Task: estimate the HSE result for the (11-20) surface plane of HgZn2S2Se (space group P3m1, No. 156) (9.9 Å film).
Answer: calculated energy band gap 2.28 eV

Task: estimate the r2SCAN+D3(BJ) result for In4SbSe3 (space group I4/mmm).
Answer: calculated energy band gap 0.00 eV

Q: What does r²SCAN give for the (100) surface of KAg2SbSe4 (space group I-42m) (17.5 Å film) (remark: doubtful: the cells may differ in a second way, such as a distortion that only some of them made, so their differences needn't come from the stated change)?
A: The calculated energy band gap is 0.68 eV.

Q: What does r²SCAN give for the (110) surface plane of MnCo3Ga4 (space group P4/mmm, No. 123) (3.9 Å film)?
A: The calculated energy band gap is 0.00 eV.

Task: estimate the PBEsol+SOC result for Fe3Sn (space group Pm-3m, No. 221).
Answer: calculated energy band gap 0.00 eV

Task: estimate the HSE result for the (110) surface plane of Al2SiTe (space group I-42d, No. 122) (10.5 Å film).
Answer: calculated energy band gap 1.00 eV

Q: What does HISS give for Pd7SnP2 (space group Fmmm)?
A: The calculated energy band gap is 0.00 eV.

Q: What does HSE give for the (10-10) surface plane of Mg3Rh2NiIn3 (space group P-62m, No. 189) (19.6 Å film)?
A: The calculated energy band gap is 0.00 eV.

Task: estimate the HSE12s result for CoNiZnGe (space group F-43m, No. 216).
Answer: calculated energy band gap 0.00 eV

Q: What does GGA-PBEsol give for Ca5Pd4Au (space group P4/mmm, No. 123)?
A: The calculated energy band gap is 0.00 eV.

Task: estimate the GGA-PBEsol result for the (101) surface of YRuSb2 (space group P4/nmm) (11.8 Å film).
Answer: calculated energy band gap 0.00 eV

Task: estimate the HISS+SOC result for the (110) surface plane of Nowotny–Juza LiZnAs (4.2 Å film).
Answer: calculated energy band gap 2.36 eV
Experiment gives bulk LiZnAs (F-43m) a band gap of 1.51 eV (300 K, optical absorption edge).

Q: What does r²SCAN give for the (010) surface plane of CsSnF2Br (space group Cm, No. 8) (7.1 Å film)?
A: The calculated energy band gap is 3.65 eV.

Task: estimate the optPBE-vdW result for the (110) surface of Ag2Cu3F8 (space group C2/m) (15.3 Å film) (remark: doubtful: the gap is so narrow that the bands may be crossed or inverted).
Answer: calculated energy band gap 0.11 eV

Task: estimate the HSE result for a (010) film of MoPt5 (about 12 Å thick, with Ir for the outermost Pt).
Answer: calculated energy band gap 0.00 eV

Q: What does HSE give for a (001) film of ScAlN2 (about 8 Å thick ({100} on the underlying cubic axes), with In for the outermost Sc)?
A: The calculated energy band gap is 1.59 eV.

Q: What does HSE give for the (001) surface plane of LaAl3O6 (space group C2/c, No. 15) (10.9 Å film)?
A: The calculated energy band gap is 5.10 eV.

Task: estimate the WC result for BaY2O4 (space group Fd-3m, No. 227).
Answer: calculated energy band gap 3.30 eV

Task: estimate the HSE result for the (010) surface plane of TiMo (space group Pmmn, No. 59) (4.4 Å film).
Answer: calculated energy band gap 0.00 eV

Q: What does GGA-PBEsol give for NbAu2 (space group P6/mmm, No. 191)?
A: The calculated energy band gap is 0.00 eV.

Q: What does HSE give for the (010) surface plane of CuIn3 (space group P2_1/m, No. 11) (15.8 Å film)?
A: The calculated energy band gap is 0.00 eV.

Task: estimate the HSEsol result for an isolated sheet of WMoS2Se2 (space group C2/m, No. 12) (3 layers).
Answer: calculated energy band gap 1.59 eV
In the lab, WMoS2Se2 (alloy, P63/mmc) shows an optical gap of 1.74 eV (nanostructure, UV-Vis absorbance).

Task: estimate the HLE17 result for the (010) surface plane of CaAs2 (space group P2_1/m, No. 11) (9.4 Å film).
Answer: calculated energy band gap 0.00 eV

Task: estimate the r2SCAN+rVV10 result for the (010) surface plane of NiAuSn4 (space group P2_1/c, No. 14) (12.7 Å film).
Answer: calculated energy band gap 0.00 eV